First-principles data

Crystal  Space group  Case  Theory  Remark  Result  lab value
TaAs2  P-1  -  PET-OMAD-S (machine-learned potential)  -  G_VRH 84.23 GPa; modulus of elasticity (Hill average) 209.1 GPa; νH 0.241; longitudinal wave velocity of the polycrystalline aggregate 4.886 km/s; polycrystalline shear wave velocity 2.854 km/s; Debye temperature (elastic) 361.6 K  -
SrMgZnAl2  I-4m2  lattice fixed to that of SrMgZnGa2  hybrid DFT (HSE06)  -  computed energy gap 0.00 eV  -
copper(I) tetracyanoborate  P-43m  (001) in-plane biaxial strain of -2.4%, no out-of-plane cell relaxation  DFT (PBEsol)  -  strain energy per atom 8.697 meV per atom; mean in-plane stress (negative in compression) -3.961 GPa  -
BaCu2O2  I4_1/amd  -  DFT (LDA)  -  volume 15.5 Å³/atom  volume 16.48 Å³/atom (diffraction)
CaPb2MoO6  C2/m  -  PET-OMat-S (machine-learned potential)  -  G_VRH 36.85 GPa; modulus of elasticity (Hill average) 98.14 GPa; νH 0.332; longitudinal wave velocity of the polycrystalline aggregate 4.458 km/s; polycrystalline shear wave velocity 2.238 km/s; Debye temperature (elastic) 305.8 K  -
ordered Zr0.5Ti1.5NS  P3m1  -  SevenNet-0 (machine-learned potential)  -  G_VRH 84.04 GPa; modulus of elasticity (Hill average) 217.8 GPa; elastic stiffness c11 251.9 GPa; elastic stiffness c12 106.3 GPa; elastic stiffness c13 149.3 GPa; elastic stiffness c33 317.3 GPa  -
TaZrCrRu  P4mm  -  MACE-MPA-0 (machine-learned potential)  without LO-TO splitting  maximum zone-center phonon frequency (no LO-TO splitting) 225 1/cm  -
ordered In0.25Al0.75Sb0.25As0.75  P3m1  +3% (10-10) biaxial strain  PET-OMat-S (machine-learned potential)  -  strain energy per atom 16.27 meV per atom; mean in-plane stress (negative in compression) 3.137 GPa  -